compound, symmetry, system, theory, remark, result, experiment
BaOs2Ge2, #139, -, PBE, -, theoretical density 10.42 g cm⁻³; E_coh 5.38 eV per atom; DOS at the Fermi level 0.62 per eV per atom, -
Sr4Fe3MoO12, #123, -, r2SCAN+U, -, heat of formation -2.45 eV per atom, -
La7Sb3As6, Fm-3m, -, r2SCAN, -, theoretical density 6.01 g cm⁻³; decomposition energy ΔEd (compound minus competing phases) 152 meV per atom; E_coh 4.70 eV per atom, -
MnF4, C2, -, r2SCAN+U, the magnetic order is undecided, maximum on-site magnetic moment 2.38 Bohr magnetons; volume magnetization μ0M 0.62 T; energy advantage of parallel spin alignment over the best alternative arrangement 0.0 meV per magnetic atom, -
Eu3Rh8B6, Fmmm, -, r2SCAN, -, heat of formation -0.70 eV per atom, -
Co3V3O8, R-3m, -, r2SCAN, -, theoretical density 5.27 g cm⁻³; decomposition energy ΔEd (compound minus competing phases) 9 meV per atom; E_coh 5.67 eV per atom; DOS at the Fermi level 0.46 per eV per atom, -
CrVOF3, #1, -, r2SCAN+U, -, maximum on-site magnetic moment 3.02 Bohr magnetons; volume magnetization μ0M 0.98 T; energy advantage of parallel spin alignment over the best alternative arrangement 3 meV per magnetic atom, -
Ba5Ga5Pb, P-6m2, -, r2SCAN, -, magnetization M 0.00 μB per atom, -
NpVB4, Cmmm, no spin, r2SCAN, -, computed E_gap 0.00 eV, -
h-ZrRuP, P-62m, -, PBE, -, cell volume per atom 15.4 Å3/atom, -
gallium(III) fluoride (GaF3), #167, nonmagnetic calculation, r2SCAN+U, -, cell volume per atom 11.5 Å3/atom, "GaF3 (R-3c): volume = 11.77 Å³/atom (293 K, diffraction)"
BiCuSe2, #62, -, HSE06, -, computed direct band gap 1.21 eV, -